Vashishta (force field) run on alpha-cristobalite silica [#92] (remark: without LO-TO splitting) finished: top optical phonon = 593 cm-1; vs expt.: highest zone-centre phonon 1196 cm⁻¹ (powder, infrared spectroscopy)
GGA-PBEsol run on cubic tungsten carbide finished: density = 15.81 g/cm³, mean distance to the nearest neighbour = 2.175 Å, lattice constant a = 4.350 Å, shortest distance from W to another atom = 2.175 Å; vs expt.: a = 4.252 Å (β, B1 (rock-salt), single-phase cubic); WC (phase not stated): density 15.6 g/cm³ (ceramic, hot-pressed, W2C second phase present, Archimedes water immersion)
DFT-LDA run on zirconium silicon telluride (ZrSiTe), sheet finished: work function = 4.96 eV
r2SCAN0 run on YScAlN3 [P3m1], +1% biaxial strain in the (0001) plane finished: calculated band gap = 2.35 eV
HSE06 hybrid DFT run on ordered Hf0.25Zr0.25Ti0.5O2 [#21], +3% [010] uniaxial strain finished: calculated smallest direct gap = 3.858 eV
r2SCAN meta-GGA run on platinum diantimonide (PtSb2) [#164] finished: volume = 23.9 Å³/atom; vs expt.: PtSb2 (Pa-3): volume 22.28 Å³/atom (diffraction)
SevenNet-l3i5 (machine-learned potential) run on Ta-Cr compound TaCr2 [#194], at p = 10 GPa (remark: without LO-TO splitting) finished: top optical phonon = 368 cm-1
GGA-PBE run on Pb3C2Ge [P3m1], +1.5% biaxial strain in the (0001) plane finished: volume = 24.1 Å³/atom
SevenNet-l3i5 (machine-learned potential) run on ScSbTe3 [Immm] finished: lowest optical phonon at the zone centre (negative if imaginary) = -55.36 cm⁻¹
rev-vdW-DF2 run on lead metastannate (PbSnO3) [#221], at p = 5 GPa finished: volume = 13.3 Å³/atom; vs expt.: PbSnO3 (Fd-3m) at ambient pressure: volume 15.39 Å³/atom (diffraction)
PBE+U run on gadolinium aluminum germanide (Gd2AlGe6) [#12] finished: volume = 20.9 Å³/atom
RPBE run on ordered Mg0.75Zn0.25O [#221], +1.2% [001]/[110] shear strain finished: calculated band gap = 2.07 eV